Calculated properties

compound  symmetry  system  theory  result  experimental value
BaPdP  P21/c  -  r²SCAN+rVV10  b-axis electron effective mass 0.55 m_e; m_e* (4° from [001]) 0.83 m_e; effective electron mass at 4° to the a* axis 6.7 m_e  -
C14H13BrN2PdS  P-1, #2  -  r²SCAN+rVV10  N 2p orbital occupancy per atom 3.2; occupied N 2p band center relative to the valence band maximum -5.23 eV; H 1s orbital occupancy per atom 0.7; occupied H 1s band center relative to the valence band maximum -5.71 eV; Pd 4d orbital occupancy per atom 8.8; occupied Pd 4d band center relative to the valence band maximum -1.92 eV  -
Rb3Y2NpTe6  C2/m, #12  237Np nuclear gamma resonance (NGR) spectrum  r²SCAN+rVV10  isomer shift (IS) at the Np site relative to NpAl2 25 mm/s  -
K3AgMn2Cl8  P-3m1, #164  -  r²SCAN+U+rVV10  mean atomic volume 28.4 Å^3/atom  -
TlPbScCl6  P-31c, #163  -  r²SCAN+rVV10  calculated lowest direct bandgap 3.64 eV; calculated band gap with SOC 3.44 eV  -
CuF2  Pbca  -  r²SCAN+U  largest local spin moment inside an integration sphere 0.80 Bohr magnetons; average spin splitting in the highest 1 eV of occupied states 0.070 eV; mean spin-splitting energy over the first 1 eV of the unoccupied bands 0.010 eV; altermagnetic stabilisation energy, min E_other − min E_AM 0.4 meV per magnetic atom  CuF2 (monoclinic distorted rutile, P21/c): ordered moment 0.75 μB (for Cu, neutron powder diffraction)
LaI2  I4/mmm, #139  -  r²SCAN+rVV10  CIE L* 44; colour parameter a* -1; b* coordinate in CIELAB colour space 1; colour coordinate C* (CIELAB) 1  -
HfIr3  Pm-3m, #221  -  r2SCAN  mean atomic volume 15.3 Å^3/atom  volume 15.23 Å³/atom (diffraction)